First-principles data

crystal & symmetry & case & functional & remark & result & lab value \\
\hline
GaAl$_2$As$_3$ & C222, No. 21 & - & vdW-DF3-opt2 & - & theoretical minimum direct band gap 1.078 eV & - \\
NbCo & P2/m, No. 10 & - & GGA-PBEsol & - & density of states within about 0.2 eV of the Fermi energy 1.187 states/eV per atom & - \\
Hf2N2S & P63/mmc & - & mBJ & - & m$_h$* (harmonic average over directions) 0.504 m₀ & - \\
Mo4CuGa & I422 & - & r²SCAN & - & volume per atom 14.9 Å³ per atom & - \\
Cs$_2$Mg$_2$Au$_2$Se$_3$S & Cm, No. 8 & - & HSE06 & - & theoretical band gap E$_g$ 3.12 eV & - \\
M'-yttrium tantalate & P2/c, No. 13 & - & PET-MAD-S 1.6 (machine-learned potential) & - & volume per atom 12.3 Å³ per atom & volume 12.25 Å³/atom (diffraction) \\
ZrRh$_3$ & R$\bar{3}$m, No. 166 & - & r²SCAN & - & volume per atom 15.2 Å³ per atom & ZrRh3 (Pm-3m): volume 15.14 Å³/atom (diffraction) \\
PtAu5 & C2/m & at 8 GPa & GGA-PBEsol & without LO-TO splitting & highest Γ-point phonon frequency 181 1/cm & - \\
BeZn3Te4 & R3m & - & r²SCAN & - & lowest ω$_{opt}$(Γ) (< 0 if imaginary) 37.52 1/cm; mean clamped-ion dielectric constant 7.572; n$_∞$ (orientational average) 2.752; optical anisotropy Δn (n$_e$ − n$_o$) 0.012 & - \\
diphosphorus trisulfide (P$_2$S$_3$) & P2$_1$/c, No. 14 & - & HISS+SOC & - & theoretical band gap E$_g$ 3.59 eV & - \\
TiMn$_2$Ga & Fm$\bar{3}$m, No. 225 & +2.4% biaxial strain in (001), no Poisson relaxation & LDA & doubtful & net magnetic moment μ 0.76 μB/atom & - \\
Sr2HgO3 & R-3m & - & HSE06 & doubtful: two programs disagree under PBEsol & density 6.121 g/cc & - \\
TiGaAs & P4/nmm, No. 129 & - & r²SCAN & - & ρ$_{ph}$(300 K) in the ab plane 38.51 μΩ cm; c-axis electron-phonon resistivity at 300 K 64.33 μΩ cm; total EPC strength λ 1.177; electron MFP at 300 K 2.684 nm & - \\
Hf2ZrCN2 & P3m1 & +3% uniaxial strain along [11-20] & HSE12s & - & theoretical band gap E$_g$ 0.00 eV & - \\
PdSn$_2$ & Fm$\bar{3}$m, No. 225 & - & vdW-DF2 & - & volume per atom 26.4 Å³ per atom & PdSn2 (I41/acd): volume 21.37 Å³/atom (diffraction) \\
In5PAs2Sb2 & C2/m & - & PET-OMat-S (machine-learned potential) & - & volume per atom 25.4 Å³ per atom & - \\